Calculated properties

PBEsol run on Al2B5N6P in R3m, (0001) in-plane biaxial strain of +3% (remark: without LO-TO splitting) finished: highest zone-center phonon = 1169 cm⁻¹
r2SCAN run on Al2Na2S3Te in C2 (remark: without LO-TO splitting) finished: highest zone-center phonon = 442 cm⁻¹
rVV10 run on BeSe in P4/nmm, -0.5% uniaxial strain along [100] (remark: without LO-TO splitting) finished: highest zone-center phonon = 593 cm⁻¹; vs expt.: BeSe (F-43m): highest zone-centre phonon = 501 cm⁻¹ (film, Raman scattering)
r2SCAN run on In2B2P3Sb in R3m (remark: without LO-TO splitting) finished: highest zone-center phonon = 742 cm⁻¹
SevenNet-l3i5 (machine-learned potential) run on CuPb2O2F2 in I4/mmm (remark: without LO-TO splitting) finished: highest zone-center phonon = 562 cm⁻¹
r2SCAN+rVV10 run on CoTeI in Pmmn, at p = 1 GPa (remark: without LO-TO splitting) finished: highest zone-center phonon = 262 cm⁻¹
PBEsol run on Fe3GaAl2 intermetallic in P4/mmm, (001) in-plane biaxial strain of -1.2% (remark: without LO-TO splitting) finished: highest zone-center phonon = 351 cm⁻¹
PET-OMAD-S (machine-learned potential) run on NaBeSb in P-6m2 (remark: without LO-TO splitting) finished: highest zone-center phonon = 529 cm⁻¹
HSE06 run on Ti2Ta2GeSi in P4mm, with the lattice vectors of Zr2Ti2GeSi (remark: without LO-TO splitting) finished: highest zone-center phonon = 366 cm⁻¹
r2SCAN run on Cd3HgS3Se in R3m (remark: without LO-TO splitting) finished: highest zone-center phonon = 291 cm⁻¹
SevenNet-0 (machine-learned potential) run on Zn4HgSe2Te3 in R3m (remark: without LO-TO splitting) finished: highest zone-center phonon = 198 cm⁻¹
r2SCAN+rVV10 run on Bi2Au2O2SSe in P4mm (remark: without LO-TO splitting) finished: highest zone-center phonon = 421 cm⁻¹